Simulation summary

## ZrNiCuIn (space group F-43m, #216)
HSE06 results
heat of formation: -0.4 eV per atom

## Zr<sub>3</sub>TiC (space group Pm-3m, #221)
LDA results
heat of formation: -0.2 eV per atom

## HfTi2Mo (space group Immm)
PBEsol results
heat of formation: -0.1 eV per atom

## GaAl<sub>5</sub>N<sub>4</sub>P<sub>2</sub> (space group P3m1, #156)
PBEsol results
heat of formation: -0.9 eV per atom

## Al4NPAs2 (space group P-42m)
r2SCAN+D3(BJ) results
heat of formation: -0.7 eV per atom

## TiCo<sub>5</sub>S<sub>6</sub> (space group P-31m, #162)
LDA results
remark: doubtful: it includes the strain energy of another functional's geometry
heat of formation: -0.7 eV per atom

## PtAuAl2 (space group Fm-3m)
MS2 results
remark: doubtful: it includes the strain energy of another functional's geometry
heat of formation: -0.6 eV per atom

## γ-silicon nitride
optB86b-vdW results
heat of formation: -1.1 eV per atom
experiment: formation enthalpy -776 kJ/mol, or -1.149 eV/atom (powder, oxide melt drop solution calorimetry)

## CaRhP (space group P6<sub>3</sub>/mmc, #194)
PBEsol results
heat of formation: -1.0 eV per atom

## Zn<sub>2</sub>SnSiO<sub>6</sub> (space group R3, #146)
HSE06 results
heat of formation: -1.9 eV per atom

## BeZn<sub>3</sub>Te<sub>4</sub> (space group P-4m2, #115)
MS-B86bl results
heat of formation: -0.4 eV per atom

## Pb<sub>2</sub>BiNbO<sub>6</sub> (space group R3, #146)
rVV10 results
heat of formation: -1.9 eV per atom

## HfTi<sub>2</sub>Ag<sub>2</sub>NiAl<sub>3</sub> (space group Amm2, #38)
r2SCAN results
heat of formation: -0.3 eV per atom

## MoIr (space group P4/mmm, #123)
PBEsol+SOC results
heat of formation: -0.3 eV per atom

## HfNiCu (space group I4mm)
PBEsol results
heat of formation: -0.4 eV per atom

## Nb<sub>4</sub>TaCN<sub>4</sub> (space group P-6m2, #187)
r2SCAN results
heat of formation: -1.1 eV per atom

## Pt<sub>7</sub>Zn (space group Fm-3m, #225)
BEEF-vdW results
heat of formation: -0.2 eV per atom

## Hf<sub>4</sub>CN<sub>3</sub> (space group P4/mmm, #123)
LAK results
heat of formation: -1.7 eV per atom

## Hg6SeS5 (space group P1)
MACE-MPA-0+D3(BJ) (machine-learned potential) results
heat of formation: -0.2 eV per atom

## CoNiAg (space group I4mm, #107)
PET-OMat-S (machine-learned potential) results
heat of formation: 0.2 eV per atom

## Nb2V2CN3 (space group P3m1)
LDA results
remark: doubtful: it includes the strain energy of another functional's geometry
heat of formation: -1.1 eV per atom

## A15 Zr<sub>3</sub>Au
HSE06 results
heat of formation: -0.3 eV per atom

## Ba<sub>2</sub>CuO<sub>2</sub>F (space group R-3m, #166)
HSE06 results
heat of formation: -2.5 eV per atom

## TeS (space group P6<sub>3</sub>/mmc, #194)
RPA@r2SCAN results
remark: doubtful: it includes the strain energy of another functional's geometry
heat of formation: 0.4 eV per atom

## BaCaSe6 (space group Amm2)
HSE06 results
heat of formation: -1.0 eV per atom

## Au<sub>3</sub>CoNi<sub>2</sub>O<sub>6</sub> (space group C2/m, #12)
HSE06 results
remark: not the ground state; doubtful
heat of formation: -0.8 eV per atom

## Mn<sub>2</sub>CdZnO<sub>4</sub> (space group I-42m, #121)
LDA results
remark: not the ground state; doubtful: it includes the strain energy of another functional's geometry
heat of formation: -1.3 eV per atom

## Mg6AgSn (space group P4/mmm)
r2SCAN results
heat of formation: -0.1 eV per atom

## CsRb<sub>2</sub>MgBr<sub>5</sub> (space group Immm, #71)
PET-OMat-S (machine-learned potential) results
heat of formation: -1.8 eV per atom

## Nb2GaSb3 (space group P-4m2)
HSE06 results
heat of formation: -0.4 eV per atom

## InGa<sub>2</sub>AlAs<sub>4</sub> (space group C2/m, #12)
HSE06 results
heat of formation: -0.1 eV per atom

## La<sub>2</sub>PSe (space group R-3m, #166)
PET-OMAD-S (machine-learned potential) results
heat of formation: -1.7 eV per atom